First-principles data

With PBEsol, we obtain for rhombohedral SnZn2GeO6 (space group R3) (+0.8% biaxial strain in the (0001) plane) (remark: doubtful) a hole mass (harmonic mean over directions) of 3.094 m_e.

Calculations on TiSiO4 (space group P2) with rigid-ion Morse (force field) (remark: without LO-TO splitting) yield a highest zone-center phonon frequency of 1027 cm⁻¹.

Calculations on orthorhombic BN (space group Fmm2) (+2.4% biaxial strain in the (010) plane) with rev-vdW-DF2 yield a lattice constant a of 2.573 Å, a lattice constant b of 6.568 Å, a lattice constant c of 4.449 Å, a density of 2.193 g/cm³, a mean distance to the nearest neighbour of 1.484 Å and a shortest distance from N to its first shell of neighbours of 1.484 Å. Experimentally, unstrained BN (zincblende, F-43m) has a density of 3.489 g/cm³ (theoretical (X-ray) density).

Calculations on orthorhombic ZrMg2GeO6 (space group Pmm2) with LDA yield a mean electron effective mass of 0.40 electron masses.

Calculations on cubic Mg4GeBr4 (space group P-43m) with PBE0 yield a computed band gap of 2.07 eV.

Calculations on tetragonal ScYN2 (scandium yttrium nitride) (space group P4/mmm) (on the lattice of ScInN2) with PBEsol (remark: doubtful) yield a shear modulus (Hill average) of 164.7 GPa, a Young's modulus (Hill average) of 404.5 GPa, an elastic constant C11 of 470.8 GPa, an elastic constant C12 of 182.4 GPa, an elastic constant C13 of 111.1 GPa and an elastic constant C33 of 484.3 GPa.

Calculations on monoclinic RuCuAl4 intermetallic (space group P21/m) (-1.5% uniaxial strain along [001]) with PET-MAD-S 1.6 (machine-learned potential) yield a volume of 16.0 Å³ per atom.

With LDA, we obtain for triclinic Na2ZnSnO4 (sodium zinc tin oxide) (space group P-1) a mean electron effective mass of 0.30 electron masses.

With PBEsol, we obtain for Ta2O5 (space group Cmmm) (+4.5% uniaxial strain along [100]) a hole mass (harmonic mean over directions) of 2.323 m_e, an energy relative to the unstrained cell of 21.99 meV/atom and a uniaxial stress, positive in tension of 11.59 GPa.

With PBE, we obtain for monoclinic Zr2Ti3N5 (zirconium titanium nitride) (space group C2/m) (+2.4% uniaxial strain along [001]) a volume of 10.8 Å³ per atom.

With PBE, we obtain for Ta3Nb3Si4 (space group Amm2) a density of states within about 0.2 eV of the Fermi level of 0.670 states/eV per atom.

With PET-OMAD-S (machine-learned potential), we obtain for orthorhombic Cd8STe7 (space group Pmmm) a bulk modulus of 56 GPa.

With PBE, we obtain for trigonal Pt3SnSSe7 (space group P3m1) (+0.8% biaxial strain in the (0001) plane) a density of states within about 0.4 eV of the Fermi level of 0.212 states/eV per atom.

With r2SCAN, we obtain for trigonal TiO2 (titanium oxide) (space group P3221) (+1.6% uniaxial strain along [1-100]) a volume of 19.9 Å³ per atom. In the lab, unstrained TiO2 (P42/mnm) shows a volume of 10.41 Å³/atom (diffraction).

Calculations on Ba2ZrSnO6 (space group P4/mmm) with MACE-MPA-0+D3(BJ) (machine-learned potential) yield a shear modulus (Hill average) of 86.33 GPa, a Young's modulus (Hill average) of 215.9 GPa, an elastic constant C11 of 260.2 GPa, an elastic constant C12 of 98.12 GPa, an elastic constant C13 of 78.59 GPa and an elastic constant C33 of 267.3 GPa.

Calculations on a two-dimensional (2D) nanosheet of Bi2Te3 (bismuth telluride) with r2SCAN yield a mean distance to the nearest neighbour of 3.105 Å, a height between the outermost atoms of 7.529 Å, a lattice constant a of 4.407 Å and a mean distance from the Bi site to its 6 nearest neighbours of 3.168 Å.

Calculations on rhombohedral KNO3 (space group R3m) (+2% uniaxial strain along [1-100]) with LDA (remark: doubtful: it relaxed to a cell whose proportions differ from the given one's by over 8%) yield a volume of 13.2 Å³ per atom. Experiment gives unstrained KNO3 (R3m) a volume of 15.92 Å³/atom (diffraction).

With HSE06@PBE, we obtain for orthorhombic Sn2O3 (tin oxide) (space group Cmcm) a computed smallest direct gap of 2.800 eV.

With PBE, we obtain for PbFCl-type BaFCl a mean electron effective mass of 0.57 electron masses.

Calculations on hexagonal Li3As (lithium arsenide) (space group P6/mmm) with LDA yield a computed smallest direct gap of 1.197 eV.

With PBE, we obtain for rhombohedral Hg3MgS3Se (space group R3m) a formation energy of -0.45 eV per atom.

Calculations on rhombohedral Hf2Zr3N5 (hafnium zirconium nitride) (space group R-3m) with PET-OMAD-S (machine-learned potential) (remark: without LO-TO splitting) yield a highest zone-center phonon frequency of 553 cm⁻¹.

Calculations on rhombohedral Ge5SiC2 (space group R3m) (+2% biaxial strain in the (0001) plane, other dimensions held) with PBE yield a computed band gap of 0.00 eV.

With GFN1-xTB (tight binding), we obtain for tetragonal GeSi5N8 (space group I-4) (+0.8% biaxial strain in the (001) plane) an energy relative to the unstrained cell of 1.252 meV/atom and a mean in-plane stress, positive in tension of 2.356 GPa.

With PBEsol, we obtain for β′-ZnAu a Poisson's ratio (Hill average) of 0.425.

With HSE06, we obtain for tetragonal LaAlO3 (lanthanum aluminum oxide) (space group I4/mcm) a computed band gap of 4.99 eV. When LaAlO3 (R-3c) is measured, the band gap is 5.6 eV (single crystal, optical measurement).

Calculations on rhombohedral InAlZnO4 (indium aluminum zinc oxide) (space group R3m) with PBEsol yield a hole mass (harmonic mean over directions) of 2.151 m_e.

Calculations on rhombohedral NaLiNb2O6 (sodium lithium niobium oxide) (space group R3) (+3% uniaxial strain along [0001], other dimensions held) with LDA yield a hole mass (harmonic mean over directions) of 2.916 m_e.

With HSEsol, we obtain for rhombohedral Cd2TiSnO6 (cadmium titanium tin oxide) (space group R3) a computed smallest direct gap of 3.839 eV.

With HSE06@PBE, we obtain for a sheet of Sn2GeMgO4 (+1.6% uniaxial strain along a shortest lattice vector) (remark: doubtful) an ionization potential of 5.27 eV.

Calculations on monoclinic HfNbSn2Te8 (hafnium niobium tin telluride) (space group Cm) with LDA yield a density of states within about 0.4 eV of the Fermi level of 0.505 states/eV per atom.

With vdW-DF-cx, we obtain for hexagonal MoSeTe (space group P63mc) a mean electron effective mass of 0.55 electron masses.